DFT results

According to PBE, Sc3IrC (Pm-3m) has a calculated bandgap of 0.00 eV.
At the the RPA on formation and cohesion (on PBEsol's orbitals) level, RhSi (rhodium silicide) (P2_1/c) shows an E_coh (RPA) of 5.65 eV atom⁻¹ and a formation energy E_f at the RPA level of -0.77 eV atom⁻¹. Experiment gives RhSi (P213) a formation enthalpy of -122.17 kJ/mol.
According to r2SCAN+rVV10, Ga2MnZn2N5 (P1) has a maximum local magnetic moment of 1.60 Bohr magnetons, a magnetization of 0.00 T and an energy by which FM order is favored over the best competing order of -6 meV per magnetic atom.
According to r2SCAN+U, MgCa3O4 (C2/m) (non-spin-polarized) has a density of 3.38 g cm⁻³.
According to r2SCAN+rVV10, Nb2SiTe4 (P2_1/c) (non-spin-polarized) has a volume per atom of 26.1 A^3/atom.
According to r2SCAN, RuNiSrAs2 (P4/nmm) has a net magnetic moment μ of 0.00 μB/atom.
According to PBE, Hf2YbBaO6 (Pmc2_1) has a density of 9.03 g cm⁻³, a formation energy with respect to competing phases of 40 meV/atom and a cohesive energy of 6.77 eV atom⁻¹.
At the r2SCAN level, PdAgF6 (P-1) shows a volume per atom of 13.3 A^3/atom. Measurements on it find a volume of 13.19 Å³/atom (diffraction).
At the r2SCAN level, RaGe3 (R-3m) shows a volume per atom of 28.0 A^3/atom.
According to r2SCAN, USrBa2O6 (P2_1/c) has a density of 6.63 g cm⁻³, a formation energy with respect to competing phases of -31 meV/atom and a cohesive energy of 6.18 eV atom⁻¹.
At the r2SCAN+rVV10 level, TcRb2OBr4 (P4/mmm) shows a formation enthalpy of -1.46 eV atom⁻¹.
At the PBE level, MgSO4 (magnesium sulfate) (Cmcm) shows a density of 2.87 g cm⁻³, a formation energy with respect to competing phases of -53 meV/atom and a cohesive energy of 4.76 eV atom⁻¹. Experiment gives it a density of 2.93 g/cm³. Experiment gives MgSO4 (phase not stated) a cohesive energy of 2708.1 kJ/mol (enthalpy of atomisation at 298 K).
According to r2SCAN, α-LiSiON has a density of 2.76 g cm⁻³, a formation energy with respect to competing phases of -15 meV/atom and a cohesive energy of 5.51 eV atom⁻¹.
According to r2SCAN, CuK4O4 (C2/m) has a calculated lowest direct bandgap of 0.56 eV.
At the r2SCAN level, BaCa (Fd-3m) shows a volume per atom of 52.0 A^3/atom.
According to r2SCAN, pyrite-type MgSe2 (Pa-3) has a volume per atom of 22.6 A^3/atom.
According to PBE, alpha-manganese arsenide has a formation enthalpy of -0.21 eV atom⁻¹. In the lab, it shows a formation enthalpy of -59 kJ/mol (single crystal, 298.15 K).
According to PBE, KGaSe2 (I-42d) has a formation enthalpy of -0.93 eV atom⁻¹.
According to r2SCAN+rVV10, Ga2BaAs2O7 (R32) has a shear modulus of elasticity of 18 GPa and a Young's modulus E of 49 GPa.
According to r2SCAN+U+rVV10, SrFeO4 (strontium ferrate(VI)) (I4_1/a) has a formation enthalpy of -1.64 eV atom⁻¹.
At the r2SCAN level, Al2FeLu (Cmcm) shows a volume per atom of 17.4 A^3/atom.
At the r2SCAN level, VHf2N3 (P-3m1) shows a maximum local magnetic moment of 1.73 Bohr magnetons, a magnetization of 0.00 T, an abs(P(EF)) of 0.0 % and an energy by which FM order is favored over the best competing order of -174 meV per magnetic atom.
At the r2SCAN level, VF3 (vanadium(III) fluoride) (C2/c) shows a density of 3.09 g cm⁻³ and a cohesive energy of 5.07 eV atom⁻¹. Measurements on VF3 (R-3c) find a cohesive energy of 5.09 eV per atom (heats of formation). Measurements on VF3 (rhombohedral, R-3c) find a density of 3360 kg/m³.
At the r2SCAN level, Pd2YSb (Fm-3m) shows a volume per atom of 19.4 A^3/atom.